Calculated properties

Calculations on Ta3Mo2VC6 in Pm (-3% biaxial strain in the (100) plane) with DFT (PBE) yield a volume of 10.3 Å³/atom.

Calculations on zinc-blende InAs in F-43m with PBE+D3 yield a volume of 29.2 Å³/atom. In experiments on it, the volume is 27.79 Å³/atom (diffraction).

With SevenNet-0 (machine-learned potential), we obtain for Ta3NbN4 in C2 a volume of 11.0 Å³/atom.

With DFT (PBEsol), we obtain for Y2Re4SiGeC2 in Amm2 (+1.6% biaxial strain in the (001) plane) a volume of 15.9 Å³/atom.

With PET-MAD-S 1.6+D3(BJ) (machine-learned potential), we obtain for LiHgP in F-43m (+2% biaxial strain in the (111) plane) a volume of 19.1 Å³/atom.

Calculations on ordered KTa0.5Nb0.5O3 in P4/mmm with r2SCAN meta-GGA yield a volume of 12.8 Å³/atom.

Calculations on BiSeI in Pnma with DFT-LDA yield a volume of 30.6 Å³/atom. In experiments on BiSeI (Pnma), the volume is 32.34 Å³/atom (293 K, diffraction).

With DFT (PBEsol), we obtain for TiHfLaNaO6 in F-43m a volume of 12.5 Å³/atom.

With rigid-ion Morse (force field), we obtain for ZnMnO2 in P3m1 (uniaxial strain ∥ [1-100]: +0.8%) (remark: not the ground state) a volume of 12.7 Å³/atom.

Calculations on ordered Ga0.625Al0.375Se in P3m1 ((0001) in-plane biaxial strain of -1%) with PET-OMat-S+D3(BJ) (machine-learned potential) yield a volume of 24.1 Å³/atom.

Calculations on ordered CdS0.25Se0.25Te0.5 in Pm with MACE-MPA-0 (machine-learned potential) yield a volume of 32.4 Å³/atom.

Calculations on rutile SnO2 in P42/mnm (started as Pnnm) with MACE-MPA-0 (machine-learned potential) yield a volume of 12.5 Å³/atom. In experiments on it, the volume is 11.97 Å³/atom (diffraction).

Calculations on GeMgSeTe in P-6m2 with rev-vdW-DF2 yield a volume of 34.1 Å³/atom.

Calculations on TaZrBa2O6 in P4/mmm (uniaxial strain ∥ [100]: +2%) with DFT (PBEsol) yield a volume of 14.2 Å³/atom.

With PET-OMat-S (machine-learned potential), we obtain for Pt6FeMn in P4/mmm a volume of 15.0 Å³/atom.

Calculations on Mo with SCAN yield a volume of 15.6 Å³/atom. In the lab, it shows a volume of 15.57 Å³/atom (diffraction).

With MACE-MPA-0+D3(BJ) (machine-learned potential), we obtain for ordered Ga0.5Al0.5N in Cm (uniaxial strain ∥ [010]: +0.5%) a volume of 11.0 Å³/atom.

With DFT (PBEsol), we obtain for Ru3NdSi2 in P6/mmm a volume of 16.1 Å³/atom.

With GFN1-xTB (tight binding), we obtain for Bi2Te in P4/nmm a volume of 26.9 Å³/atom.

Calculations on cubic perovskite YAlO3 in Pm-3m (at 2.5 GPa) with DFT (PBE) yield a volume of 10.1 Å³/atom. As measured, YAlO3 (P63/mmc) at ambient pressure has a volume of 12.34 Å³/atom (diffraction).

Calculations on 413 MAX phase AlTi4N3 with PET-OMat-S (machine-learned potential) yield a volume of 11.4 Å³/atom. Experimentally, it has a volume of 11.33 Å³/atom (diffraction).

Calculations on MoSiC2 in P63mc (P = 5 GPa) with DFT (PBEsol) yield a volume of 11.2 Å³/atom.

With DFT (PBE), we obtain for pre-perovskite PbTiO3 in I4/m (+1% uniaxial strain along [110]) a volume of 15.4 Å³/atom. Experiment gives unstrained PbTiO3 (I4/m) a volume of 14.65 Å³/atom (293 K, diffraction).

With r2SCAN meta-GGA, we obtain for AuCuAg in I4mm (P = 16 GPa) a volume of 14.1 Å³/atom.

With non-SCC DFTB (tight binding), we obtain for α-quartz SiO2 in P3221 a volume of 12.3 Å³/atom. Experimentally, SiO2 (P3221) has a volume of 12.58 Å³/atom (298 K, diffraction).

Calculations on YLu in Pm-3m with SevenNet-l3i5 (machine-learned potential) yield a volume of 31.2 Å³/atom.

Calculations on In4PAs3 in P-43m with GFN1-xTB (tight binding) yield a volume of 27.7 Å³/atom.

With PBEsol+U, we obtain for InCuO2 in P3m1 (P = 4 GPa) a volume of 13.0 Å³/atom. In experiments on InCuO2 (R-3m) at ambient pressure, the volume is 13.60 Å³/atom (diffraction).

Calculations on Zr4CN2 in I4/mmm with PET-OMat-S (machine-learned potential) yield a volume of 14.2 Å³/atom.

With DFT (PBE), we obtain for HgZnSTe in R3m a volume of 28.2 Å³/atom.

Calculations on MoSSe in P-6m2 ((0001) in-plane biaxial strain of +2%) with vdW-DF-C09 yield a volume of 19.4 Å³/atom.

With GFN1-xTB (tight binding), we obtain for ReW3Se8 in Pmm2 a volume of 18.8 Å³/atom.